{"compound": "Cs2AgSbCl6 double perovskite", "space_group": "Fm-3m", "method": "r2SCAN, corrected for spin-orbit coupling", "formation energy per atom [eV/atom]": -1.5}
{"compound": "Hg2SO4", "space_group": "P2/c", "method": "GGA-PBEsol", "formation energy per atom [eV/atom]": -1.0, "experimental value": "formation enthalpy = -743.09 kJ/mol, or -1.1002 eV/atom (298 K)"}
{"compound": "orthorhombic perovskite neodymium gallium oxide", "method": "PBE+D3", "formation energy per atom [eV/atom]": -2.7}
{"compound": "monoclinic bismuth iron molybdate", "method": "r2SCAN+U", "formation energy per atom [eV/atom]": -1.7}
{"compound": "Heusler Ru₂MnSi", "space_group": "Fm3̄m, cubic", "method": "vdW-DF3-opt2", "formation energy per atom [eV/atom]": -0.4}
{"compound": "orthorhombic Na₂W₂O₇ (disodium ditungstate)", "space_group": "Cmce, orthorhombic", "method": "PBE0", "formation energy per atom [eV/atom]": -2.2, "experimental value": "formation enthalpy = -2401 kJ/mol"}
{"compound": "Zr3Al", "space_group": "Pm-3m", "method": "HSE06+D3", "formation energy per atom [eV/atom]": -0.3}
{"compound": "tetragonal Pb₂MnO₄", "space_group": "P4̄2₁c, tetragonal", "method": "r²SCAN", "formation energy per atom [eV/atom]": -1.6}
{"compound": "CrB", "space_group": "Cmcm", "method": "LAK", "formation energy per atom [eV/atom]": -0.3, "experimental value": "formation enthalpy = -75.4 kJ/mol, or -0.391 eV/atom (orthorhombic)"}
{"compound": "orthorhombic EuF₃ (europic fluoride)", "space_group": "Pnma, orthorhombic", "method": "PBE0", "formation energy per atom [eV/atom]": -3.9, "experimental value": "formation enthalpy = -1571 kJ/mol, or -4.071 eV/atom (298 K)"}
{"compound": "Ruddlesden-Popper Ba₃Zr₂S₇", "space_group": "P4₂/mnm, tetragonal", "method": "HSE", "formation energy per atom [eV/atom]": -2.1}
{"compound": "triclinic KAg₂SbS₃", "space_group": "P1̄, triclinic", "method": "GGA-PBEsol", "formation energy per atom [eV/atom]": -0.4}
{"compound": "tetragonal BiCuOSe (bismuth copper selenium oxide)", "space_group": "P4/nmm, tetragonal", "method": "revTPSS", "formation energy per atom [eV/atom]": -0.7}
{"compound": "α-ditantalum carbide", "space_group": "P3̄m1, trigonal", "method": "BLYP", "formation energy per atom [eV/atom]": -0.5, "experimental value": "formation enthalpy = -213.4 kJ/mol (hexagonal, 298 K)"}
{"compound": "Y5Sn3", "space_group": "P63/mcm", "method": "GGA-PBE", "formation energy per atom [eV/atom]": -0.8, "experimental value": "formation enthalpy = -582.4 kJ/mol (calorimetry)"}
{"compound": "monoclinic Tl₃CuNb₂Se₁₂", "space_group": "P2₁/c, monoclinic", "method": "r2SCAN+rVV10", "formation energy per atom [eV/atom]": -0.5}